According to HSE06@PBE, vacancy-ordered double perovskite rubidium hexabromostannate [Fm-3m] ((001) plane strained biaxially by -2.25%) has a computed bandgap of 2.12 eV.
According to DFT-PBEsol, La2ScGaO6 [Fm-3m] has a length of lattice vector a of 7.886 Å, a ρ of 6.615 g/cm^3, a mean nearest-neighbour distance of 2.109 Å, a shortest bond length from La to its first coordination sphere of 2.789 Å and a distance from lanthanum to the furthest atom in its first coordination sphere of 2.789 Å.
At the DFT-PBE level, rutile-type magnesium fluoride ((001) plane strained biaxially by +3%) shows a cell volume per atom of 11.8 A^3/atom. Experimentally, unstrained MgF2 (P42/mnm) has a volume of 10.87 Å³/atom (diffraction).
At the DFT (LDA) level, α-tantalum shows a density of states N(E) averaged over approximately EF ± 0.2 eV of 1.375 states/eV per atom and an avg. Fermi velocity vF of 5.889 10⁵ m/s.
According to PBE+D3(BJ), HfSiTe (hafnium silicon telluride) [P4/nmm] has a heat of formation of -0.78 eV/atom.
According to PET-OMat-S (machine-learned potential), InAuO [Cmme] (at a pressure of 15 GPa) has a cell volume per atom of 16.3 A^3/atom.
At the DFT-PBEsol level, a 2D slab of BiPS3 shows a mean nearest-neighbour distance of 2.346 Å, a thickness t measured between outermost atomic centres of 4.668 Å, a length of lattice vector a of 3.648 Å, a b-axis length of 10.80 Å and an average P-site bond length (3 nearest neighbors) of 2.268 Å.
According to PET-OMat-S (machine-learned potential), VGeO4 [I4_1md] (remark: without LO-TO splitting) has an ω_max(Γ) of 755 1/cm.
At the GFN1-xTB (tight binding) level, 21R-silicon carbide (-0.75% strain applied along the [0001] axis) shows a hole eff. mass (directional harmonic avg.) of 0.923 m₀. Experiment gives unstrained SiC (6H, P63mc) a hole mass of 1 m_e (single overall value).
At the DFT-PBEsol level, WSiC2 [I-42d] ((001) plane strained biaxially by -1%) shows a length of lattice vector a of 4.577 Å, a unit-cell parameter c of 8.778 Å, a ρ of 8.522 g/cm^3, a mean nearest-neighbour distance of 1.921 Å, a shortest bond length from Si to its first coordination sphere of 1.885 Å and a distance from silicon to the furthest atom in its first coordination sphere of 1.885 Å.
At the CHGNet 0.3.0 (machine-learned potential) level, fluorite-type PtSn2 [Fm-3m] shows a polycrystalline longitudinal elastic wave velocity vl of 3.081 km s⁻¹, a speed of sound (shear waves, polycrystal) of 0.567 km s⁻¹ and a θD from elastic constants of 67.77 K.
According to DFT-PBEsol, HfSiC2 [P3m1] has a heat of formation of -0.11 eV/atom.
According to HSE06@PBE, GeZrO4 [P-4m2] has a computed bandgap of 2.30 eV.
At the DFT-PBEsol level, TiMo2CN2 [P-3m1] shows a heat of formation of -0.74 eV/atom.
According to DFT (LDA), BAlSb2 [P3m1] has a computed bandgap of 0.00 eV.
At the PET-MAD-S 1.6 (machine-learned potential) level, ordered W0.5Mo0.5O3 [P4mm] (at a pressure of 6 GPa) (remark: without LO-TO splitting) shows an ω_max(Γ) of 1033 1/cm.
At the PET-OMat-S (machine-learned potential) level, NiAl (nickel monoaluminide) [Pm-3m] (constrained to the PdAl lattice) shows a G_Hill of 36.53 GPa, a Hill-averaged Young's modulus of 91.30 GPa, a single-crystal elastic constant C11 of 84.53 GPa, a single-crystal elastic constant C12 of 48.95 GPa, a single-crystal elastic constant C44 of 58.88 GPa and a Poisson's ratio (Voigt–Reuss–Hill average) of 0.250. As measured, unstrained NiAl (B2, Pm-3m) has a shear modulus of 71.5 GPa (298 K), a Young's modulus of 188 GPa (polycrystal, 298 K, stoichiometric) and a C12 of 143 GPa (single crystal, 298 K). As measured, unstrained NiAl (Pm-3m) has a C11 of 204.6 GPa (single crystal) and a Poisson's ratio of 0.307. As measured, unstrained NiAl (β2 (CsCl type), Pm-3m) has a C44 of 113 GPa (single crystal, 298 K).
According to rigid-ion Morse (force field), MgZn2O3 [P3m1] ((0001) plane strained biaxially by +0.75%) has a cell volume per atom of 11.8 A^3/atom.
At the DFT-PBEsol level, Ba3ZrTi2O9 [Pmm2] (-0.8% strain applied along the [010] axis) shows a length of lattice vector a of 4.061 Å, a b-axis length of 11.93 Å, a unit-cell parameter c of 4.140 Å, a ρ of 6.150 g/cm^3, a mean nearest-neighbour distance of 2.110 Å and a shortest bond length from Ti to its first coordination sphere of 1.827 Å.
According to DFT-r2SCAN, GaAlN2 [P3m1] (+0.8% biaxial strain in the (0001) plane) has a cell volume per atom of 11.0 A^3/atom.
At the DFT-PBEsol level, a 2D slab of In2Ga4Se3S3 (εxx = +6%, other strain components zero, x ∥ shortest lattice vector) shows an E(ε) − E(0) of 21.13 meV per atom and a uniaxial stress (tension positive) of 3.592 N/m.
According to WC, ordered In0.5Sc0.5N [P4/mmm] has a minimum optical phonon frequency ω_min at the Γ point (imaginary modes negative) of 150.1 1/cm.
According to DFT-PBEsol, HgZn5Se6 [Pm] ((001)-plane biaxial strain: +2%, cell clamped out of plane) has an electron effective mass m* of 0.05 m₀.
At the DFT-PBEsol level, BaMgSi [P4/nmm] shows a single-crystal elastic constant C33 of 59.69 GPa, a single-crystal elastic constant C44 of 19.13 GPa, a Poisson's ratio (Voigt–Reuss–Hill average) of 0.226, a polycrystalline longitudinal elastic wave velocity vl of 4.287 km s⁻¹, a speed of sound (shear waves, polycrystal) of 2.552 km s⁻¹ and a θD from elastic constants of 279.7 K.